Computed values

Mg₃NiO₄ [I4/mmm, tetragonal] by r2SCAN+U+rVV10 → maximum magnetic moment on an individual atom 1.66 Bohr magnetons, magnetization 0.00 T, FM stabilisation energy against the most favourable competing order -95 meV per magnetic atom
Ni₅O₁₂Te₂ [R3, rhombohedral] by r2SCAN+U → maximum magnetic moment on an individual atom 1.70 Bohr magnetons, magnetization 0.00 T, FM stabilisation energy against the most favourable competing order -2 meV per magnetic atom
CuSe₂O₅ (copper diselenite) [C2/c, monoclinic] by DFT-r2SCAN → maximum magnetic moment on an individual atom 0.66 Bohr magnetons, magnetization 0.00 T, FM stabilisation energy against the most favourable competing order -41 meV per magnetic atom [experiment: ordered moment 0.52 μB (for Cu, at 6 K, by neutron diffraction, on a single crystal)]
Eu₃In₂Pt₄ [C2/c, monoclinic] by DFT-PBE → maximum magnetic moment on an individual atom 6.68 Bohr magnetons, magnetization 1.16 T, absolute spin polarisation at the Fermi level 55 %, FM stabilisation energy against the most favourable competing order 4 meV per magnetic atom
BaCaFe₄O₈ [P3̄1m, trigonal] by r2SCAN+U → maximum magnetic moment on an individual atom 3.66 Bohr magnetons, magnetization 0.00 T, FM stabilisation energy against the most favourable competing order -316.4 meV per magnetic atom
KFeO₂ (potassium ferrite) [Immm, orthorhombic] by r2SCAN+U → maximum magnetic moment on an individual atom 3.69 Bohr magnetons, magnetization 0.00 T, FM stabilisation energy against the most favourable competing order -176 meV per magnetic atom [experiment: KFeO2 (Pbca): ordered moment 3.91 μB (for Fe, neutron powder diffraction)]
FMnO₄S [C2/c, monoclinic] by DFT-r2SCAN → maximum magnetic moment on an individual atom 3.32 Bohr magnetons, magnetization 0.00 T, FM stabilisation energy against the most favourable competing order -3 meV per magnetic atom
pyrochlore Mo₂O₇Y₂ by DFT-r2SCAN → maximum magnetic moment on an individual atom 1.14 Bohr magnetons, magnetization 0.34 T, absolute spin polarisation at the Fermi level 100 %
AlC₂GaMn₆ [P4/mmm, tetragonal] by DFT-r2SCAN → maximum magnetic moment on an individual atom 2.96 Bohr magnetons, magnetization 0.00 T, absolute spin polarisation at the Fermi level 0.0 %, FM stabilisation energy against the most favourable competing order -49 meV per magnetic atom
MnCl₂ (manganese(II) chloride) [P3̄1m, trigonal] by DFT-r2SCAN → maximum magnetic moment on an individual atom 4.43 Bohr magnetons, magnetization 0.30 T, FM stabilisation energy against the most favourable competing order -54 meV per magnetic atom
BBa₂Ir₂Os₂ [Imm2, orthorhombic] by DFT-r2SCAN → maximum magnetic moment on an individual atom 0.46 Bohr magnetons, magnetization 0.00 T, absolute spin polarisation at the Fermi level 0.0 %, FM stabilisation energy against the most favourable competing order -2 meV per magnetic atom
MnIr4 [I4/m] by DFT-r2SCAN → maximum magnetic moment on an individual atom 3.54 Bohr magnetons, magnetization 0.00 T, absolute spin polarisation at the Fermi level 0.0 %, FM stabilisation energy against the most favourable competing order -108.9 meV per magnetic atom